First-principles data

formula	space group	case	method	bulk elastic modulus [GPa]	experiment
Al4NP2As	R3m	-	GFN1-xTB (tight binding)	72	-
InAl5As6	#25	-	GGA-PBEsol	69	-
ordered W0.25Mo0.75N	#187	-	SevenNet-0 (machine-learned potential)	363	-
ordered K0.5Na0.5AlTe2	#97	-	PET-OMAD-S (machine-learned potential)	22	-
W3Mo3B2P2	Amm2	-	PET-MAD-S 1.6 (machine-learned potential)	274	-
RuCoNiSi6	#156	-	SevenNet-l3i5 (machine-learned potential)	166	-
LiSbS2	#164	-	GGA-PBEsol	48	-
B1 ScSe	-	-	GGA-PBE	82	-
Sc2GeSnO7	#8	-	MACE-MPA-0 (machine-learned potential)	117	-
AlBO3	#167	on the lattice of GaBO3	GGA-PBEsol	150	unstrained AlBO3 (R-3c): bulk modulus = 207.2 GPa (synchrotron powder XRD in a diamond anvil cell at room temperature)
NaNbO3	R3c	-	r²SCAN	119	NaNbO3 (Pbcm): bulk modulus = 157.5 GPa (298 K)
diamond cubic Sn	-	-	LDA	45	bulk modulus = 42.5 GPa (semiconducting form)
Ga2S3	#167	-	GGA-PBE	83	Ga2S3 (Cc): bulk modulus = 49 GPa (powder, high-pressure X-ray diffraction data of Lai et al.)
Zr3GeO8	#65	-	MACE-MPA-0 (machine-learned potential)	181	-
Ti3CoSi4	#6	-	PET-OMat-S (machine-learned potential)	149	-
PbSrHf2O6	#123	-	MACE-MPA-0 (machine-learned potential)	168	-
KLaHf2O6	#123	-	MACE-MPA-0 (machine-learned potential)	172	-
rock-salt NbC	Fm-3m	-	MACE-MPA-0 (machine-learned potential)	335	bulk modulus = 307 GPa (initial value from lattice parameter compression, shock-based marker pressure scale, high-pressure X-ray diffraction)
TiNbAl4	#38	-	MACE-MPA-0 (machine-learned potential)	140	-
TaNb6C7	#166	-	PET-MAD-S 1.6 (machine-learned potential)	225	-
Cd2SnSe3	#164	on the lattice of Pb2SnSe3	GGA-PBE	24	-
BeCd2HgS4	#25	-	GGA-PBEsol	66	-
ordered RuGe0.5Si0.5	#11	-	PET-OMat-S (machine-learned potential)	193	-
ordered Sr0.5Ba0.5Mg2Sb2	#10	-	PET-OMat-S (machine-learned potential)	37	-